Simulation summary

Compound; Symmetry; Case; lab value; Theory; Remark; Result
Ge; Ia-3; -; -; DFT (PBE); -; density of states within about 0.2 eV of the Fermi level 0.202 states/eV per atom
double perovskite Ba2AgO6I; -; pressure: 3 GPa; -; PBE+D3(BJ); -; volume 15.0 Å³/atom
Ge8SSe3Te4; C2/m; -; -; HSE06@PBE; -; calculated smallest direct gap 0.390 eV
monoclinic HfSnTe2Se2; C2; -; -; PW91; doubtful; hole mass (harmonic mean over directions) 0.705 m_e
monoclinic TaSbO5; Pm; pressure: 6 GPa; -; DFT (r2SCAN); -; volume 13.1 Å³/atom
anatase (TiO2); -; -; static permittivity 31 (anatase); DFT (PBEsol); -; static dielectric constant 48.6
NbP; P-6m2; -2.25% biaxial strain in the (10-10) plane; -; SCAN; -; volume 15.5 Å³/atom
YInAlN3; P-3m1; P-3m1 order with 33% unlike pairs; -; DFT (r2SCAN); -; "hole mass (harmonic mean over directions) 0.674 m_e; energy relative to the P3m1 order 2.145 meV/atom"
ZnSiN2; P3m1; +0.75% biaxial strain in the (0001) plane; -; GW (G0W0 from PBE); -; calculated smallest direct gap 1.889 eV
rock-salt InP; -; -; InP (F-43m): Debye temperature 321 K; GFN1-xTB (tight binding); -; elastic Debye temperature 359.1 K
AlNbAs2Br2; -; sheet, -0.8% biaxial strain in its plane; -; DFT (PBEsol); -; "mean distance to the nearest neighbour 2.518 Å; height between the outermost atoms 3.358 Å; shortest distance from Br to its first shell of neighbours 2.606 Å; longest distance from Br to its first shell of neighbours 2.767 Å"
InGaAsSb; Ima2; -; -; PET-OMAD-S (machine-learned potential); -; formation energy -0.14 eV/atom
hexagonal CO2; P6_222; pressure: 9 GPa; -; DFT (r2SCAN); -; change in volume -3.189 %
LaMn9Si4; I4/mcm; -; -; DFT (PBE); -; largest spin moment on one atom 1.560 μB
trigonal In4Te2SeS; P3m1; -; -; DFT (LDA); -; bulk modulus 30 GPa
CuAu-type InGaAs2; -; -; -; DFT (PBEsol); -; volume 25.4 Å³/atom
tetragonal In2SbAs; P-4m2; -; InAs0.50Sb0.50 (alloy, zinc blende, F-43m): band gap 0.11 eV (film, 5 K, magneto-infrared transmission); PBE0; -; calculated band gap 0.74 eV
WSeS; -; 2D sheet, +2.25% uniaxial strain along the shortest lattice vector; -; Stillinger-Weber (force field); -; "energy relative to the unstrained cell 5.607 meV/atom; uniaxial stress, positive in tension 2.662 N/m"
hexagonal PrMn3C2; P6/mmm; -; -; DFT (PBE); doubtful; volume 10.8 Å³/atom
orthorhombic PHF2; P2_12_12_1; -; -; vdW-DF-cx; -; hole mass (harmonic mean over directions) 1.046 m_e
tetragonal InAlP2; P-4m2; -1% [001] uniaxial strain; -; DFT (PBEsol); -; "hole mass (harmonic mean over directions) 0.248 m_e; energy relative to the unstrained cell 0.466 meV/atom; uniaxial stress, positive in tension -0.645 GPa"
monoclinic Ti2ZrMoC4; C2/m; (001) in-plane biaxial strain of +2.25%; -; DFT (r2SCAN); -; volume 11.2 Å³/atom
trigonal Cd2SSe; P3m1; +0.5% [0001] uniaxial strain; -; DFT (LDA); -; volume 25.7 Å³/atom
Cd4HgZnS6; Cm; at 1 GPa; -; DFT (LDA); -; calculated band gap 0.58 eV